compound	symmetry	case	theory	remark	result	observed
Ga₂K₃As₂	#71	-	r2SCAN meta-GGA	-	net magnetic moment 0.0 μB/atom	-
orthorhombic CaZrO3	Pnma	-	the RPA on formation and cohesion (on r2SCAN's orbitals)	from hcp Zr	formation energy by the RPA -3.57 eV per atom	formation enthalpy = -3.682 eV/atom (powder, 298.15 K, hydrofluoric acid solution calorimetry)
MgHgO2	R-3m	-	AFQMC on the volume (with the RPA's size correction)	-	volume by AFQMC 13.42 Å³ per atom; correction by AFQMC to the volume 0.7 %; bulk modulus by AFQMC 92 GPa	-
C₁₂H₇O₃F(011) surface	#2	-	r2SCAN+rVV10	-	surface energy 0.1 J/m2	-
CrNiP	Pnma	-	r2SCAN meta-GGA	-	volume 12 Å³/atom	-
Fe₃B₂	#127	-	r2SCAN meta-GGA	-	theoretical band gap 0.0 eV	-
Ti₄SiN₃	#194	-	PBEsol+DMFT at 600 K	-	magnetic ions' share of the states at the poorer edge of the gap by DMFT, taken as 0 if there is no gap or a wide band sets it 0.00 %	-
TiCs₂S₃	#63	-	r2SCAN meta-GGA	-	shear modulus 13 GPa; Young's modulus 33 GPa	-
perovskite yttrium orthoscandate	-	-	r2SCAN meta-GGA	-	density 4.93 g/cm³; energy above competing phases 15 meV/atom; cohesive energy 7.19 eV/atom	density = 4.931 g/cm³ (perovskite, from unit-cell volume)
orthorhombic LaYO3	Pnma	-	DD-r2SCANH with spin-orbit coupling	-	theoretical band gap 7.3 eV	-
Y12MgCo5	Immm	(101) surface	r2SCAN meta-GGA	-	surface energy 1.1 J/m2	-
aluminium diboride	#191	-	r2SCAN meta-GGA	-	density 3.18 g/cm³; energy above competing phases 18 meV/atom; cohesive energy 5.37 eV/atom; states at Fermi level 0.12 per eV per atom	density = 3.2 g/cm³ (specific gravity)
Cu₂Sc	#139	-	r2SCAN meta-GGA	-	shear modulus 46 GPa; Young's modulus 122 GPa	-
CuNa₄O₃	#9	-	r2SCAN+U+rVV10	-	volume 14 Å³/atom	-
NaAg4F5	I4/m	gap: HSE06, wavelength: 589, thickness: 500	r2SCAN+rVV10 with independent particles and HSE06's gap	-	spread of the onset of absorption between polarisations 0.54 eV; absorption coefficient at 589 nm 2.73 per μm; limiting solar efficiency of a film 500 nm thick 22.1 %; electronic permittivity by independent particles 3.92	-
Ca₃SiBr₂	#71	-	the RPA on formation and cohesion (on r2SCAN's orbitals)	-	cohesive energy by the RPA 3.26 eV per atom; formation energy by the RPA -1.35 eV per atom	-
SrYScTe4	P2/m	-	r2SCAN+rVV10	-	shear modulus 23 GPa; Young's modulus 58 GPa	-
CoSeO₄·5H₂O	#2	-	r2SCAN+rVV10	the magnetic order is undecided	net magnetic moment 0.1 μB/atom	-
Pt₂Li₂H₅	#74	-	r2SCAN meta-GGA	-	net magnetic moment 0.0 μB/atom	-
Ni6InPb	P4/mmm	-	r2SCAN meta-GGA	the magnetic order is undecided	largest atomic moment 0.48 μB; magnetisation 0.00 T; size of the spin polarisation at Fermi level 0.00 %; lead of parallel spins over the best other order -1 meV per magnetic atom	-
CHCl3	Pnma	-	HSE06 hybrid DFT	-	theoretical band gap 6.2 eV	-
Mn₃VP₄	#6	-	r2SCAN meta-GGA	-	growth of the moments for 1% more volume 2.20 %	-
ScGaO3	P63/mmc	-	r2SCAN meta-GGA	-	density 4.91 g/cm³; energy above competing phases 14 meV/atom; cohesive energy 6.04 eV/atom	-
Na₃InZrSiO₁₂P₂	#9	-	r2SCAN meta-GGA	-	formation energy -2.6 eV/atom	-
ZnSrAsF	#129	wavelength: 700	HSE06 with independent particles, at long wavelengths	-	long-wave refractive index by independent particles on HSE06's bands 2.62; long-wave birefringence by independent particles on HSE06's bands 0.248	-
CsCl-type FeV	-	-	r2SCAN meta-GGA	-	volume 13 Å³/atom	volume = 12.32 Å³/atom (diffraction)
Fe4Ni	I4/m	transition: Curie	r2SCAN linear response	-	mean-field Curie temperature by linear response 2420 K; Curie-Weiss temperature by linear response 2420 K; magnon bandwidth by linear response 726 meV; spin-wave stiffness by linear response 470 meV Å²	-
BeZnSi2P4	I-4	-	LAK	-	formation energy -0.4 eV/atom	-
PdSe₄S₂I₂	#2	-	DD-r2SCANH with spin-orbit coupling	-	theoretical band gap 1.2 eV	-
tetragonal thallium indium telluride	#140	-	r2SCAN+rVV10	-	formation energy -0.5 eV/atom	-
Pd₄Fe₃	#139	-	r2SCAN meta-GGA	-	net magnetic moment 1.6 μB/atom	-
palladium diphosphide	#15	-	the RPA on formation and cohesion (on r2SCAN's orbitals)	-	cohesive energy by the RPA 3.88 eV per atom; formation energy by the RPA -0.46 eV per atom	-